Calculated properties

| Crystal | Space group | System | Method | Result | measured |
|---|---|---|---|---|---|
| WMoTe4 | - | isolated sheet, biaxial in-plane strain ε = +1.6% | HSE | electron affinity 3.8 eV | - |
| wurtzite cadmium(II) selenide | P63mc, hexagonal | ε_biax = -0.8% in the (0001) plane | GGA-PBEsol | strain normal to the (0001) plane 0.735 % | - |
| Zr2NbN3 | P-3m1, trigonal | - | optB88-vdW | density of states within about 0.2 eV of the Fermi level 0.362 states/eV per atom | - |
| In2PAs | P-4m2, tetragonal | ε_biax = +1.6% in the (110) plane | DFT-LDA | calculated band gap 0.0 eV | - |
| Hf4CN3 | Cmmm | -1.5% uniaxial strain along [100] | GGA-PBEsol | density of states within about 0.2 eV of the Fermi level 0.247 states/eV per atom; energy relative to the unstrained cell 3.838 meV/atom; uniaxial stress, positive in tension -6.882 GPa | - |
| rock-salt hafnium(III) nitride | - | - | PW91 | density of states within about 0.2 eV of the Fermi level 0.313 states/eV per atom; mean Fermi velocity 10.63 10⁵ m/s; shear modulus (Hill average) 156.9 GPa; Young's modulus (Hill average) 395.0 GPa; elastic constant C11 594.8 GPa; elastic constant C12 112.3 GPa | shear modulus = 202 GPa (cubic), Young's modulus = 530 GPa (fcc), C11 = 679 GPa (rock salt), C12 = 119 GPa (rock salt) |
| Cd3Hg2S3Se2 | R3m, rhombohedral | - | PET-MAD-S 1.6+D3(BJ) (machine-learned potential) | elastic constant C44 11.56 GPa; Poisson's ratio (Hill average) 0.392; longitudinal speed of sound in a polycrystal 3.438 km/s; transverse speed of sound in a polycrystal 1.451 km/s; elastic Debye temperature 163.6 K | - |
| Pt3GeSe4 | - | sheet | GGA-PBE | mean distance to the nearest neighbour 2.500 Å; height between the outermost atoms 2.148 Å; lattice constant a 6.710 Å; mean distance from the Pt site to its 4 nearest neighbours 2.463 Å | - |
| In4GaAl2P7 | R3m, rhombohedral | -3% axial strain in the [0001] direction | GGA-PBEsol | volume 23 Å³/atom | - |
| V5Bi3O14 | Cm, monoclinic | - | r²SCAN | magnetic moment 0.1 μB/atom | - |
| CoPd | R-3m, rhombohedral | - | GGA-PBE | magnetic moment 1.1 μB/atom | CoPd (alloy, Fm-3m): saturation moment per atom = 1.165 μB (magnetic induction) |
| HfTiO4 | Cmmm | - | PBE+U | calculated band gap 2.5 eV | HfTiO4 (orthorhombic, Pbcn): optical gap = 3.42 eV (film, annealed, indirect allowed transition, XPS Hf:Ti 0.38:0.62, optical absorption) |